Calculated properties

| formula | symmetry | case | method | remark | result | measured |
|---|---|---|---|---|---|---|
| B20 AlPt | P213 | neutral Al-on-Pt antisite, 32-atom cell, Pt-rich | DFT-PBE | doubtful: it includes the strain energy of another functional's geometry | ΔEf 4.0 eV | - |
| Na5MgAg2O4 | P1 | middle dopant pair | DFT-PBEsol | doubtful: the reference from which the result counts may be unsound | defect pairing energy (negative when pairing is favourable) -0.319 eV | - |
| ordered Si0.5Ge0.25Sn0.25 | R3m | (11-20)-oriented surface, 8.2 Å slab, dangling bonds saturated with H | DFT-PBE | - | calculated band-gap energy 1.1 eV | - |
| CdI2-type germanium(II) iodide | - | 2D form, 2 layers thick | rev-vdW-DF2 | - | average nearest-neighbor distance 3.017 Å; thickness between the outermost atoms 10.40 Å; mean interlayer distance 6.871 Å | - |
| ordered PbTe0.25S0.75 | Pm-3m | - | DFT (LDA) | - | bulk modulus B0 61 GPa | - |
| Na3As-type trisodium phosphide | - | (0001)-oriented surface, 13.2 Å thick film | HSE06@PBE | doubtful: the k-mesh, or the interpolation on it, may be too coarse | calculated minimum direct energy gap 1.099 eV | - |
| SnPbSe2 | P4/mmm | - | DFT-PBEsol | - | average volume per atom 27 A^3/atom | - |
| rutile WO2 | P42/mnm | (001) surface, 6.8 Å film | DFT-PBE | doubtful | N(E) within ~0.2 eV of EF 0.152 states/eV per atom | - |
| diamond cubic elemental tin | - | phosphorus on a lattice site (PSn), site fraction 1/32 | rev-vdW-DF2 | - | N(E) within ~0.4 eV of EF 0.143 states/eV per atom | - |
| 1T-PtSe2 | P-3m1 | sheet, 4 layers | PBE+D3(BJ) | - | work function 4.7 eV | - |
| BP | I-4m2 | under +1.5% of biaxial strain in the (001) plane | DFT-PBE | - | unit cell dimension a 3.264 Å; cell length c 4.519 Å | - |
| ordered Ge0.5Si0.5O2 | P21212 | (010)-oriented surface, 7.0 Å thick film | DFT-PBEsol | - | electron affinity (EA) 4.7 eV | - |
| HfSSe | P3m1 | 2D form, 2 layers thick | DFT (LDA) | - | calculated band-gap energy 0.5 eV | - |
| L12 VPt3 | - | - | DFT-PBEsol | - | ΔHf -0.5 eV/atom | VPt3 (I4/mmm): formation enthalpy -110 kJ/mol, or -0.284 eV/atom (direct synthesis calorimetry at 1473 K) |
| MnCo | P4/mmm | - | DFT-PBEsol | - | average volume per atom 10 A^3/atom | - |
| Sc4InGa3N8 | P2/m | - | PET-OMAD-S (machine-learned potential) | - | average volume per atom 11 A^3/atom | - |
| Ga3PAs2 | Cm | - | PBE+D3(BJ) | - | calculated largest energy gap near the Fermi level 0.771 eV; calculated energy gap between occupied and unoccupied states 0.771 eV | - |
| HfVGe | - | film with its surfaces parallel to the (001) planes, ≈7-Å-thick layer, indices in the ordered crystal's lattice basis | DFT-PBEsol | - | work function 3.3 eV | - |
| beta-niobium subnitride | - | (10-10)-oriented surface, 18.2 Å thick film | PET-OMAD-S (machine-learned potential) | - | surface energy per unit area 2.6 J m-2 | - |
| ordered Ta0.5Nb0.5C | C2 | - | BLYP | - | N(E) within ~0.4 eV of EF 0.583 states/eV per atom | - |
| ordered NiSe0.5S0.5 | P3m1 | boron incorporated on the sulfur sublattice (BS), site fraction 1/9 | DFT-r2SCAN | doubtful: it includes the strain energy of another functional's geometry | energy of substitution 1.0 eV | - |
| ordered Hf0.25Ti0.75O2 | Cm | antimony incorporated on the titanium sublattice (SbTi) (site 3 of 3), doped with 16.7% antimony | WC | doubtful: the moment doesn't fit the electron count, so bands are partly filled on this k-mesh | net spin magnetisation per cell 0.833 Bohr magnetons; highest spin moment of any atom 0.142 Bohr magnetons | - |
| ordered Na0.5Li0.5C | Imm2 | - | MACE-MPA-0+D3(BJ) (machine-learned potential) | - | average volume per atom 15 A^3/atom | - |
| ordered Ga0.8Al0.2As | R3m | iron incorporated on the gallium sublattice (FeGa) (site 3 of 4), site fraction 1/12 | DFT-PBEsol | doubtful: the moment doesn't fit the electron count, so bands are partly filled on this k-mesh | net spin magnetisation per cell 3.938 Bohr magnetons; highest spin moment of any atom 2.893 Bohr magnetons | - |